Q: What does optB88-vdW give for MnCoAl2 in P4/mmm?
A: The mean density of states in a window of roughly ±0.2 eV centred on E_F is 0.648 states/eV per atom, the ⟨v_F⟩ is 3.194 10⁵ m/s, the near-E_F spin polarization is -61.91 % and the highest spin magnetic moment among all atomic sites is 1.514 μB.

Q: What does GGA-PBE give for CTa in P3m1, no. 156 (at p = 4.5 GPa) (remark: doubtful)?
A: The cell parameter along the c axis is 13.37 Å.

Task: estimate the GFN1-xTB (tight binding) result for ordered NiGe0.25Si0.75 in Pm, no. 6 (-1.5% equibiaxial strain in (001)) (remark: doubtful: it relaxed to a cell whose proportions differ from the given one's by over 8%).
Answer: ΔE vs. the undeformed cell 2.576 meV/atom and average in-plane stress (tensile positive) -1.794 GPa

Experimentally, GaSb (zinc blende, F-43m) has a highest zone-centre phonon of 225.6 cm⁻¹ (Raman scattering).
Task: estimate the GGA-PBE result for wurtzite GaSb in P63mc, no. 186 (remark: without LO-TO splitting).
Answer: maximum zone-center phonon frequency (no LO-TO splitting) 213 1/cm

Task: estimate the PET-MAD-S 1.6 (machine-learned potential) result for AlGa2N6Sc3 in C2/m, no. 12.
Answer: average volume per atom 10.2 Å^3/atom

Q: What does GGA-PBE give for Cu6Dy2MnZn3 in P2/m, no. 10?
A: The length of lattice vector a is 5.092 Å, the b-axis length is 4.187 Å, the cell parameter along the c axis is 8.906 Å and the ∠(a, c) of the conventional cell is 90.10 degrees.

Q: What does PBE+U give for Ba4CaCr5O15 in P4/m?
A: The net magnetization is 0.40 μB per atom.

Q: What does GGA-PBEsol give for Li8PbO6 in R-3?
A: The E_form is -1.77 eV per atom.

Q: What does PET-MAD-S 1.6 (machine-learned potential) give for ordered Ge0.375Si0.625 in R3m, no. 160?
A: The E_form is 0.00 eV per atom.

Task: estimate the LDA result for Bi2GeSb2Se7 in P3m1, no. 156 (remark: doubtful: the gap is so narrow that the bands may be crossed or inverted).
Answer: calculated min. direct gap 0.066 eV

Q: What does r²SCAN+rVV10 give for AlCo2 in P-3m1, no. 164?
A: The calculated energy gap is 0.00 eV.

Task: estimate the GGA-PBE result for ordered In0.5Ga0.5P in Pmn21, no. 31 (-0.75% equibiaxial strain in (001)).
Answer: ΔE vs. the undeformed cell 0.885 meV/atom and average in-plane stress (tensile positive) -0.809 GPa

Q: What does optB88-vdW give for Cl3In4P3 in P-1, no. 2?
A: The lowest zone-center optical phonon frequency (negative if imaginary) is 26.08 1/cm.

Task: estimate the LDA result for ordered PbZr0.5Ti0.5O3 in Pmm2, no. 25.
Answer: calculated energy gap 2.19 eV

Q: What does revPBE give for Ag2MnS4Sn in I-42m, no. 121?
A: The net magnetization is 0.62 μB per atom.

Task: estimate the PBE+U result for Cr3HfNa2O8 in R-3m, no. 166.
Answer: length of lattice vector a 6.191 Å and cell parameter along the c axis 15.36 Å